Formula, Symmetry, System, Theory, Remark, Result, experiment
WN, P63mc, -, AM05, -, density of states within about 0.4 eV of the Fermi level 0.674 states/eV per atom, -
RbBr, Immm, "Ba substituting for Rb, under +3% of biaxial strain in the (110) plane, 1 in 16", PBE, -, lattice constant a 4.888 Å; lattice constant b 5.112 Å; lattice constant c 7.229 Å; mean distance from the doped site to its 6 nearest neighbours 3.304 Å; change in volume per atom 0.847 %, -
monoclinic hafnium oxide, P2₁/c, "V_O× (4-fold site), 24-atom host supercell, Hf-rich regime", PBEsol, doubtful: it includes the strain energy of another functional's geometry, formation energy 1.1 eV, -
(001) C54 titanium disilicide surface, Fddd, 10.6-Å-thick slab, PBEsol, -, surface energy 2.1 J/m², -
cubic CdRh₂Sn, Fm-3m, "V_Sn×, 32-atom supercell, referenced to the pure elements", PBEsol, -, formation energy 2.4 eV, -
InGaAl2P4, R3m, -, PBE, -, density 3.392 g/cm³; mean distance to the nearest neighbour 2.399 Å; lattice constant a 3.973 Å; lattice constant c 38.93 Å; mean distance from In to its 4 nearest neighbours 2.521 Å; mean distance from Ga to its 4 nearest neighbours 2.414 Å, -
Al4PAs2Sb, Pmm2, "neutral P-on-Sb antisite, 32-atom cell", PBEsol, -, mean outward shift of the defect site's first shell of neighbours -0.209 Å; largest shift of a host atom 0.210 Å, -
Co, -, "(111) film, about 8 Å thick, with Ag for the outermost Co", revPBE, -, density of states within about 0.2 eV of the Fermi level 0.428 states/eV per atom; spin polarisation near the Fermi level -31.54 %; largest spin moment on one atom 1.691 μB, -
3R-tungsten disulfide, R3m, "isolated sheet, 1 layer thick", LDA, -, theoretical band gap 1.9 eV, "WS2 (R3m): optical gap 1.95 eV (film, 1 layer, 295 K, micro-photoluminescence peak)"
monoclinic I₆PbSrTl₂, C2/m, -, PBEsol, -, volume 40 Å³ per atom, -
trigonal AlInN₃Y, P3m1, -, r2SCAN, -, formation energy -0.9 eV per atom, -
HfNbN2, P-6m2, -, PBE, -, formation energy -1.4 eV per atom, -
(11-20) alpha-lithium aluminate surface, R-3m, 5.7-Å-thick slab, r2SCAN, -, electron affinity 2.1 eV, -
(110) tetragonal GeSeSnTe surface, P4mm, 11.8-Å-thick slab, PBEsol, -, electron affinity 3.8 eV, -
(001) tetragonal Pt₈Ti surface, I4/mmm, 3.9-Å-thick slab, PBE, -, surface energy 2.0 J/m², -
orthorhombic CaCl2, Pnnm, -, PBEsol, -, volume 27 Å³ per atom, volume 28.09 Å³/atom (diffraction)